DFT results

Formula, Space group, System, Theory, Remark, Result, experiment
SrZrFe4, F-43m, at 4 GPa, MACE-MPA-0 (machine-learned potential), -, atomic volume 16 Å^3/atom, -
Na2HgI4, I-4, +2% biaxial strain in the (001) plane, DFT-r2SCAN, -, cell parameter a 6.935 angstrom; unit cell dimension c 12.80 angstrom; theoretical density 4.069 g/cc; mean NN distance 2.911 angstrom; shortest Na–neighbor distance in the first coordination shell 3.065 angstrom; maximum distance from Na to its first-shell neighbors 3.104 angstrom, -
CdI2-type HfS₂, -, -1% uniaxial strain along [11-20], PBE+D3(BJ), -, atomic volume 21 Å^3/atom, -
Br₆GePb, #149, -, SevenNet-l3i5+D3(BJ) (machine-learned potential), -, atomic volume 34 Å^3/atom, -
2H-AgCoO₂, #194, -, DFT-PBE, -, atomic volume 11 Å^3/atom, -
pyrochlore AgO₃Ta, #227, -, DFT-HSE06, -, theoretical E_g (direct) 3.174 eV, -
Cu₂O₄SnZn, #164, +1.5% biaxial strain in the (0001) plane, DFT-PBEsol, -, atomic volume 13 Å^3/atom, -
ordered In₀.₈Al₀.₂P, #44, -0.8% biaxial strain in the (100) plane, DFT-PBE, -, cell parameter a 4.165 angstrom; unit-cell parameter b 20.56 angstrom; unit cell dimension c 5.809 angstrom; theoretical density 4.280 g/cc; mean NN distance 2.488 angstrom; shortest In–neighbor distance in the first coordination shell 2.553 angstrom, -
SnGe, P63mc, +1.2% uniaxial strain along [0001], DFT-PBEsol, -, lowest optical phonon frequency at Γ (imaginary shown as negative) 37.78 cm-1, -
HfN₄Si₂, #9, -, PET-OMAD-S (machine-learned potential), -, heat of formation -1.3 eV/atom, -
TiO2, P42/nmc, on the lattice of HfO2, DFT-r2SCAN, doubtful, directionally averaged hole effective mass (harmonic mean) 1.236 m_0, "unstrained TiO2 (anatase, I41/amd): hole mass 0.8 m_e"
fluorite-type CoSi2, Fm-3m, -, GFN1-xTB (tight binding), -, atomic volume 14 Å^3/atom, volume 12.87 Å³/atom (diffraction)
ordered In₀.₇₅Ga₀.₂₅Te, #156, -, PBE+D3(BJ), -, atomic volume 34 Å^3/atom, -
Cl₄CsLa, #166, on the lattice of CsLuCl4, DFT-PBEsol, -, mean NN distance 2.865 angstrom; average La-site bond length (8 nearest neighbors) 2.851 angstrom, -
BiLi₂S₄Sb, #51, at 1.5 GPa, DFT (LDA), -, atomic volume 20 Å^3/atom, -
AgAuSn₂, #164, -, PET-OMat-S (machine-learned potential), -, atomic volume 24 Å^3/atom, -
CuFe₅Pt₂, #65, -, DFT-PBE, -, theoretical density 11.66 g/cc; mean NN distance 2.603 angstrom; cell parameter a 7.288 angstrom; unit-cell parameter b 7.692 angstrom; unit cell dimension c 3.722 angstrom; average Cu-site bond length (12 nearest neighbors) 2.636 angstrom, -
ordered Mg₀.₂₅Zn₀.₇₅O, #156, -, DFT-PBE, doubtful, low-frequency dielectric constant 9, -
Pd3Cu3Sb2, Pmm2, -, PET-OMat-S (machine-learned potential), -, heat of formation -0.2 eV/atom, -
ScBN2, Pmm2, -, rev-vdW-DF2, -, directionally averaged hole effective mass (harmonic mean) 1.263 m_0, -
Au₂Ge, #227, -, PET-OMat-S (machine-learned potential), -, heat of formation 0.2 eV/atom, -
As₂B₃GaN₂, #25, at 2 GPa, rev-vdW-DF2, -, atomic volume 13 Å^3/atom, -
ordered Al₀.₅Ga₁.₅O₃, #146, "+3% biaxial strain in the (0001) plane, other dimensions held", DFT-PBE, -, lowest optical phonon frequency at Γ (imaginary shown as negative) 137.3 cm-1; mean electronic dielectric constant ε_∞ 4.397; orientationally averaged refractive index in the long-wavelength limit 2.097; extraordinary minus ordinary refractive index -0.044, -
GeSiVZr, #25, -, PET-OMat-S (machine-learned potential), -, Voigt–Reuss–Hill shear modulus 48.60 GPa; VRH Young's modulus 128.2 GPa; Poisson's ratio from the Hill-averaged bulk and shear moduli 0.319; longitudinal acoustic velocity (polycrystalline average) 5.503 km/s; shear sound speed (polycrystalline) 2.836 km/s; Debye temperature from elastic constants 370.0 K, -
CdNi₄O₈Zn, #119, -, DFT-PBE, -, theoretical E_g 0.0 eV, -
ordered MoS₁.₅Se₀.₅, -, "nanosheet, +2.4% biaxial strain in its plane", HSE06@PBE, -, theoretical E_g 1.6 eV, -
ScSb3Se4Te2, R3m, -, DFT (LDA), doubtful: it includes the strain energy of another functional's geometry, heat of formation -0.6 eV/atom, -
CoMoNbRu, #47, +1.2% biaxial strain in the (001) plane, DFT-PBE, -, maximum distance from Co to its first-shell neighbors 2.779 angstrom; strain along the (001) plane normal -1.734 %, -
WC-type NNb, #187, "+2% uniaxial strain along [0001], other dimensions held", TPSS, -, mean density of states in a window of roughly ±0.2 eV centred on E_F 0.093 states/eV per atom, -
C₂HfSi, #186, -, DFT-PBEsol, -, average electron effective mass 0.48 m_0, -
CGe, #166, on the lattice of SiC, DFT-PBE, doubtful: the gap is so narrow that the bands may be crossed or inverted, theoretical E_g 0.1 eV, -
NbS₂Se₂Sn, #156, -, r²SCAN+D3(BJ), -, heat of formation -0.6 eV/atom, -